DFT results

Calculations on cubic niobium platinum silicide (NbPtSi) (space group #216) with DFT (r2SCAN) (remark: doubtful: it includes the strain energy of another functional's geometry) yield a formation energy of -0.44 eV/atom.
With PW91, we obtain for ZrSiO4 (space group F-43m) a formation energy of -3.05 eV/atom. In experiments on ZrSiO4 (zircon, I41/amd), the formation enthalpy is -2035.5 kJ/mol (298 K, drop solution calorimetry).
Calculations on CrIrSi (space group Pnma) with DFT-PBE yield a formation energy of -0.50 eV/atom.
Calculations on HfRu2MoO8 (space group P2/m) with LAK (remark: doubtful: it includes the strain energy of another functional's geometry) yield a formation energy of -2.10 eV/atom.
With DFT-PBEsol, we obtain for Hf2Ti5IrSi8 (space group Pm) a formation energy of -0.77 eV/atom.
Calculations on trigonal GeBi2Sb2Te7 (space group #164) with rev-vdW-DF2 yield a formation energy of -0.16 eV/atom.
With DFT (LDA), we obtain for monoclinic Pt2Re2Se7Te (space group #6) (remark: doubtful: it includes the strain energy of another functional's geometry) a formation energy of -0.03 eV/atom.
Calculations on monoclinic rubidium tetrabromoaurate (space group #14) with DFT-PBEsol yield a formation energy of -0.89 eV/atom. Experimentally, it has a formation enthalpy of -497.5 kJ/mol, or -0.8594 eV/atom (isoperibol solution calorimetry).
Calculations on rhombohedral niobium ditelluride (space group #160) with rev-vdW-DF2 yield a formation energy of -0.44 eV/atom.
Calculations on tetragonal hafnium oxide (space group #141) with SCAN (remark: doubtful: it includes the strain energy of another functional's geometry) yield a formation energy of -3.54 eV/atom. In the lab, HfO2 (monoclinic, P21/c) shows a formation enthalpy of -1117.6 kJ/mol (298 K, combustion calorimetry).
Calculations on AgScO2 (space group R3m) with DFT-PBE yield a formation energy of -2.18 eV/atom.
Calculations on trigonal Ni-Au-Sn compound Ni4Au5Sn3 (space group #156) with LAK (remark: doubtful: it includes the strain energy of another functional's geometry) yield a formation energy of 0.21 eV/atom.